In the lab, unstrained CaMoO4 (I41/a) shows a volume of 12.98 Å³/atom (diffraction). DFT-PBEsol gives scheelite-type CaMoO4 (space group I41/a) (+1.6% biaxial strain in the (100) plane) a volume of 13 Å³/atom.
PET-MAD-S 1.6 (machine-learned potential) predicts that TiRh3B (space group Pm-3m) has a volume of 13 Å³/atom.
DFT-PBEsol predicts that RbFeCl3 (space group Pm-3m) (-0.75% uniaxial strain along [001]) has a volume of 23 Å³/atom.
HSE06+D3 gives Ga3AlTeSe3 (space group P3m1) (at 4 GPa) a volume of 24 Å³/atom.
vdW-DF2 gives GaSF (space group P3m1) (at 0.5 GPa) a volume of 21 Å³/atom.
PET-OMat-S (machine-learned potential) predicts that ScFeSi (space group Pnma) has a volume of 15 Å³/atom.
DFT-PBEsol predicts that Si₂CN₄ (space group Aea2) has a volume of 13 Å³/atom.
DFT (r2SCAN) gives Ga₂B₃N₃P₂ (space group I-4m2) a volume of 10 Å³/atom.
BEEF-vdW predicts that BaMgIn3 (space group I-4m2) (-1.5% uniaxial strain along [100]) has a volume of 31 Å³/atom.
DFT (r2SCAN) predicts that Al₂TeO₆ (space group P-31m) (-1.5% biaxial strain in the (11-20) plane) has a volume of 9 Å³/atom.
DFT-PBEsol gives CoIr₃ (space group Pm-3m) (+1.2% biaxial strain in the (001) plane) a volume of 13 Å³/atom.
DFT (r2SCAN) gives Ta₁₁Cr (space group Cmmm) a volume of 18 Å³/atom.
DFT (r2SCAN) predicts that Mg₂Sc₂Li (space group I4/mmm) (+2% biaxial strain in the (100) plane) has a volume of 23 Å³/atom.
DFT (LDA) predicts that Bi₃S₄ (space group R-3m) (+1.6% biaxial strain in the (0001) plane) has a volume of 25 Å³/atom.
DFT (r2SCAN) predicts that BaZnPb2 (space group I4/mmm) (+1.5% uniaxial strain along [110]) has a volume of 30 Å³/atom.
SevenNet-0 (machine-learned potential) predicts that Mo10CuRhAl4 (space group I-42m) has a volume of 15 Å³/atom.
In experiments on AgGaS2 (I-42d), the volume is 21.15 Å³/atom (diffraction). DFT (r2SCAN) predicts that tetragonal silver gallium sulfide has a volume of 21 Å³/atom.
DFT-PBEsol gives Hf2W (space group C2/m) a volume of 19 Å³/atom.
HSE06+D3 predicts that C₂ClNO (space group P-1) (at 1 GPa) has a volume of 17 Å³/atom.
DFT (r2SCAN) gives IrPtCu3Al5 (space group P4mm) a volume of 13 Å³/atom.
DFT-PBEsol predicts that SrNbF₆ (space group Fm-3m) has a volume of 21 Å³/atom.
hybrid DFT (HSE06) gives wolframite-type gallium tantalate (+3% biaxial strain in the (001) plane) a volume of 11 Å³/atom.
DFT (r2SCAN) gives MnCoGe (space group P-62m) (remark: doubtful: it relaxed to a cell whose proportions differ from the given one's by over 8%) a volume of 13 Å³/atom.
MACE-MPA-0 (machine-learned potential) gives Pt12AlSi3 (space group P4/mmm) a volume of 15 Å³/atom.
DFT (r2SCAN) predicts that Ba₂In₃GaO₈ (space group P3) has a volume of 18 Å³/atom.
PET-MAD-S 1.6 (machine-learned potential) gives Mo₄GaSiC₂ (space group P-6m2) a volume of 13 Å³/atom.
PET-OMat-S+D3(BJ) (machine-learned potential) gives CSe2 (space group P42/mnm) (at 1 GPa) (remark: doubtful: it relaxed to a cell whose proportions differ from the given one's by over 8%) a volume of 27 Å³/atom.
PET-OMat-S (machine-learned potential) predicts that ZrMnPt₂ (space group Pmmm) (remark: not the ground state) has a volume of 16 Å³/atom.
DFT-PBEsol predicts that Sc3GeN2 (space group P63/mmc) (at 3 GPa) has a volume of 13 Å³/atom.
DFT-PBEsol gives Si7Ge2Sn5 (space group R3m) (at 3 GPa) a volume of 24 Å³/atom.
DFT-PBEsol predicts that Cu₂MnHfS₄ (space group I-42m) has a volume of 19 Å³/atom.
DFT-PBEsol predicts that Ge2PbC2 (space group C2/m) has a volume of 15 Å³/atom.